1. Re4Fe2PtCo3 (P4mm, #99): PBEsol (remark: doubtful) formation energy per atom 0.16 eV per atom
2. AuBi (Pmma, #51): LDA mean density of states in a window of roughly ±0.2 eV centred on EF 0.487 states/eV per atom
3. Zr2Al3 (Cmcm, #63): PBEsol formation energy per atom -0.47 eV per atom [measured: Zr2Al3 (Fdd2): formation enthalpy = -270 kJ/mol (Knudsen effusion)]
4. magnesium hexafluorozirconate (MgZrF6) (P4/mmm, #123), under biaxial strain of +2.4% in the (001) plane: HSE06 lattice constant a 4.164 angstrom, c-axis lattice parameter 8.076 angstrom, ρ 2.721 g/cm³, average nearest-neighbor distance 2.017 angstrom, minimum first-shell distance around Mg 2.082 angstrom
5. Mn6NiAs2 (P-62m, #189): SevenNet-l3i5 (machine-learned potential) Voigt–Reuss–Hill shear modulus 48.87 GPa, aggregate Young's modulus Y (VRH) 132.4 GPa, elastic stiffness constant C11 245.4 GPa, elastic stiffness constant C12 164.3 GPa, elastic stiffness constant C13 106.8 GPa, elastic stiffness constant C33 172.7 GPa
6. HfMn3Li8 (P3m1, #156): MACE-MPA-0 (machine-learned potential) (remark: not the ground state) mean atomic volume 15.9 Å3/atom
7. C26H18N4Ni (Cmc2_1, #36): r2SCAN+rVV10 lattice constant a 20.31 angstrom, cell length b 12.75 angstrom, c-axis lattice parameter 6.836 angstrom, ρ 1.671 g/cm³, average nearest-neighbor distance 1.171 angstrom, minimum first-shell distance around C 1.081 angstrom [measured: a = 20.428, b = 12.905, c = 6.973 Å (150 K, diffraction, on the paper's own axes)]
8. bromine (Br) (C2/m, #12), under 6 GPa pressure: PBEsol+D3(BJ) calculated bandgap energy 0.00 eV